Calculated properties

A nanosheet of ordered W$_{0.5}$Mo$_{0.5}$Se$_2$ was studied in PBEsol, where its CBM depth below vacuum equals 5.0 eV.
Within r²SCAN+D4, a neutral lanthanum antisite on the silver site in LaAgO$_2$ (space group P6$_3$/mmc) (32-atom host supercell, chemical potentials taken from the elemental phases) is found to have an E$_{form}$ of -1.7 eV.
Within r2SCAN, a nitrogen substitutional on oxygen (site 1 of 2) in Mg$_3$TeO$_6$ (space group R$\bar{3}$) (1/24 substitution) is found to have a calculated widest band gap in the vicinity of the Fermi level of 1.794 eV and a calculated E$_{LUMO}$ − E$_{HOMO}$ of 1.429 eV.
the (100) GaAl$_2$P$_3$ surface (space group Imm2) (film 3.9 angstroms in thickness) was studied in HSE06@PBE, where its calculated electronic band gap equals 3.0 eV.
Within PBE, a titanium substitutional on yttrium in YScF$_6$ (space group Fm$\bar{3}$m) (1/4 substitution) (remark: doubtful: it includes the strain energy of another functional's geometry) is found to have an energy of substitution of 3.9 eV.
CoNiGe$_2$ (space group Pmn2$_1$) was studied in RPBE (remark: doubtful: it includes the strain energy of another functional's geometry), where its E$_{form}$ equals -0.2 eV per atom.
β-Co was studied in PBE, where its near-Fermi-level density of states (DOS, window half-width ≈ 0.2 eV) equals 1.113 states/eV per atom, its mean Fermi speed equals 3.880 10⁵ m/s, its spin polarization near E$_F$ equals -73.46 % and its largest local spin magnetic moment μ$_{spin}$ equals 1.717 μ_B. Experiment gives Co (cubic close-packed (fcc), nanocrystalline, Fm-3m) an ordered moment of 1.8 μB (film, 21.6 nm, for Co, 300 K, SQUID magnetometry).
Within LDA, the (100) alpha-KHF$_2$ surface (space group I4/mcm) (film 11.2 angstroms in thickness) (remark: doubtful: it includes the strain energy of another functional's geometry) is found to have a specific surface energy of 0.4 J/m2.
the (001) Ti$_2$N surface (space group I4$_1$/amd) (film 8.7 angstroms in thickness) was studied in RPBE, where its near-Fermi-level density of states (DOS, window half-width ≈ 0.2 eV) equals 0.528 states/eV per atom.
Within PET-OMAD-S (machine-learned potential), neutral boron in an interstitial position in LiPt$_6$Pd (space group P4/mmm) (32-atom host supercell, chemical potentials taken from the elemental phases) is found to have an E$_{form}$ of -0.3 eV.
Within PBE, neutral boron in an interstitial position in Hf$_2$TiCN$_2$ (space group Imm2) (30-atom host supercell) is found to have a maximum host-atom displacement of 0.574 Å.
Within PBEsol, a scandium substitutional on indium (site 1 of 3) in ordered In$_{1.5}$Ga$_{0.5}$O$_3$ (space group R3) (1/12 substitution) is found to have a calculated widest band gap in the vicinity of the Fermi level of 1.582 eV and a calculated E$_{LUMO}$ − E$_{HOMO}$ of 1.582 eV.
MoNbS$_4$ (space group P$\bar{6}$m2) was studied in r2SCAN, where its near-Fermi-level density of states (DOS, window half-width ≈ 0.4 eV) equals 0.353 states/eV per atom.
Within PET-OMat-S (machine-learned potential), a palladium substitutional on nickel (site 2 of 3) in FeNiB (space group Amm2) (1/8 substitution) is found to have an energy of substitution of 0.8 eV.
Within MACE-MPA-0 (machine-learned potential), α-Pt$_2$Si (remark: doubtful) is found to have a volume of 16 Å3/atom. Measurements on it find a volume of 15.49 Å³/atom (diffraction).
the (11$\bar{2}$0) Ag$_2$In surface (space group R$\bar{3}$m) (film 6.3 angstroms in thickness) was studied in r2SCAN, where its work function φ equals 4.2 eV.
Pb3SSeTe (space group P3m1) was studied in PW91 (remark: doubtful), where its reciprocal of the direction-averaged inverse hole effective mass equals 0.108 m0.
A neutral Zr vacancy in ZrPtSi (space group Pnma) (24-atom cell, from the pure elements) was studied in PET-OMat-S+D3(BJ) (machine-learned potential), where its E$_{form}$ equals 4.2 eV.
A nanosheet of HfS$_2$ was studied in r2SCAN, where its CBM depth below vacuum equals 5.8 eV.
Within LDA, demicheleite-(Cl) (BiSCl) is found to have a calculated widest band gap in the vicinity of the Fermi level of 1.567 eV and a calculated E$_{LUMO}$ − E$_{HOMO}$ of 1.567 eV. When it is measured, the band gap is 1.89 eV (SbSI type).
CoPt$_2$NiSi$_2$ (space group R3m) was studied in MACE-MPA-0 (machine-learned potential), where its E$_{form}$ equals -0.5 eV per atom.
Ni4InSb (space group P-6m2) was studied in PET-OMat-S (machine-learned potential), where its Voigt–Reuss–Hill shear modulus equals 30.91 GPa, its modulus of elasticity (Hill average) equals 86.55 GPa, its C11 equals 211.1 GPa, its C12 equals 169.1 GPa, its C13 equals 69.72 GPa and its C33 equals 261.9 GPa.
A zirconium substitutional on strontium in CaCu5-type SrCu$_5$ (25% Zr substitution) was studied in LDA, where its near-Fermi-level density of states (DOS, window half-width ≈ 0.4 eV) equals 0.491 states/eV per atom.
Within PBEsol+D3(BJ), a nanosheet of CdCl$_2$ (space group P$\bar{4}$m2) (1-layer) is found to have a CBM depth below vacuum of 3.9 eV.